First-principles data

O5SeTiZr (Pm, No. 6) by rev-vdW-DF2 → density of states N(E) averaged over approximately E_F ± 0.4 eV 0.268 states/eV per atom, spin polarisation near the Fermi level 23.77 %, largest on-site spin moment 0.106 μB
O3TiY (R3c, No. 161) by DFT-PBEsol → total magnetic moment per atom 0.2 Bohr magnetons per atom; vs experiment: O3TiY (orthorhombic GdFeO3-type perovskite, Pnma): saturation moment per atom 0.16 μB (single crystal, magnetometry)
Ni2V (C2/m, No. 12) by DFT-PBEsol → calculated band-gap energy 0.0 eV
DyIr2Si2 (I4/mmm, No. 139) by DFT-PBEsol → cell volume per atom 16 Å3/atom
Cr2PdTe6 (P-31m, No. 162) by vdW-DF-C09 → total magnetic moment per atom 0.6 Bohr magnetons per atom
AlO3Si, (10-10) thin film, about 8 Å thick (on the ordered crystal's own axes) by N12-SX → calculated minimum direct band gap 5.309 eV
BiKSSe (R3m, No. 160), (11-20) slab, 10.4 Å film by PET-OMAD-S+D3(BJ) (machine-learned potential) → E_surf 0.7 J/m^2
Cr3Si-type Nb3Si, Li dopant on a Nb site (Li(Nb)), 1 in 24 by vdW-DF3-opt1 (remark: doubtful: it includes the strain energy of another functional's geometry) → substitution energy 0.8 eV
As2GaIn2P (P1, No. 1), neutral Ga vacancy (V(Ga)), 36-atom cell, from the pure elements by DFT-r2SCAN → energy of formation 4.1 eV
Ag2SrTe2 (I4/mmm, No. 139) by DFT (LDA) → cell volume per atom 26 Å3/atom
WC-type SeZr, (11-20) slab, 10.6 Å film by DFT-HSE06 → density of states N(E) averaged over approximately E_F ± 0.2 eV 0.236 states/eV per atom
PbSnSeTe (Pmm2) by DFT-PBEsol → heat of formation -0.4 eV per atom
Cu7Ni2 (P-62m, No. 189) by DFT-PBEsol → density of states N(E) averaged over approximately E_F ± 0.4 eV 0.688 states/eV per atom
Ag5Al3 (C2/m, No. 12) by DFT-HSE06 → density of states N(E) averaged over approximately E_F ± 0.4 eV 0.203 states/eV per atom
Mg2Pt3Si (R-3m, No. 166) by DFT-HSE06 → density of states N(E) averaged over approximately E_F ± 0.4 eV 0.204 states/eV per atom
BiSb3Te6 (Imm2, No. 44), (100) slab, 6.5 Å film by HISS (remark: doubtful: it includes the strain energy of another functional's geometry) → E_surf 0.2 J/m^2
ordered Rb2S0.5Se0.5 (R-3m, No. 166) by DFT-PBEsol → elastic stiffness c33 25.27 GPa, elastic stiffness c44 8.39 GPa, Voigt-Reuss-Hill Poisson ratio ν_VRH 0.304, longitudinal wave speed c_L in a polycrystal 2.891 km/s, transverse acoustic velocity v_T in polycrystalline form 1.534 km/s, elastic Debye temperature θ_D 149.6 K
CGe5Si6 (P31m, No. 157) by DFT-HSE06 → ΔE_mix vs. P63mc SiC and P63mc SiGe 121.8 meV per atom
CrSi2 (Fddd, No. 70), neutral Cr on the Si site (Cr(Si)), 36-atom cell by DFT-r2SCAN (remark: doubtful) → total magnetization of the cell 2 μB, largest on-site spin moment 2.582 μB
LiNbO3-type O3TiZn, Bi dopant on a Ti site (Bi(Ti)), 1 in 8 by DFT-PBEsol → total magnetization of the cell 0.926 μB, largest on-site spin moment 0.121 μB
BaCuGa2Pd (P4/nmm, No. 129), (110) slab, 8.7 Å film by DFT (LDA) → WF 3.1 eV
Al7As2P5 (R3m, No. 160), neutral As vacancy (V(As)) (site 1 of 2), 56-atom cell, from the pure elements by MS0 (remark: doubtful: it includes the strain energy of another functional's geometry) → energy of formation 4.3 eV
Co2Ni8Zn (C2/m, No. 12) by DFT-r2SCAN → bulk modulus K 208 GPa
Cd7S6Se (R3m, No. 160), In dopant on a Cd site (In(Cd)) (site 1 of 7), 1 in 21 by DFT-r2SCAN → a-axis lattice constant 4.195 angstrom, unit-cell parameter c 71.87 angstrom, average bond length at the dopant site (4 nearest neighbors) 2.544 angstrom, relative change in mean atomic volume 0.884 %
Ba2Ca7 (P-31m, No. 162) by optB88-vdW → heat of formation 0.0 eV per atom
AsCu2S4Zn (I-42m, No. 121), Cl dopant on a S site (Cl(S)), 1 in 16 by DFT-PBEsol → substitution energy -0.8 eV
In4Se3S (P2/m), sheet, 1 layer by r2SCAN+D3(BJ) (remark: doubtful) → hole effective mass m_h* harmonically averaged over directions 4.030 m_e
Sb5ScY4 (I4/m, No. 87), (100) slab, 19.1 Å film by DFT-HSE06 (remark: doubtful: it includes the strain energy of another functional's geometry) → E_surf 0.8 J/m^2
CaGaScZn (F-43m, No. 216), (110) slab, 4.9 Å film by DFT-HSE06 → WF 2.8 eV
Pt7Ni2 (P-31m), (11-20) surface, 7.1 Å film by DFT-PBEsol → E_surf 2.2 J/m^2
CIn2Ni6 (P4/mmm, No. 123), neutral N interstitial (N(i)), 36-atom cell by vdW-DF-cx (remark: doubtful: the cell's symmetry or starting geometry may have kept it from a lower structure) → density of states N(E) averaged over approximately E_F ± 0.4 eV 0.642 states/eV per atom
As4Hf4Ir3Rh (P-43m, No. 215) by LAK → cell volume per atom 19 Å3/atom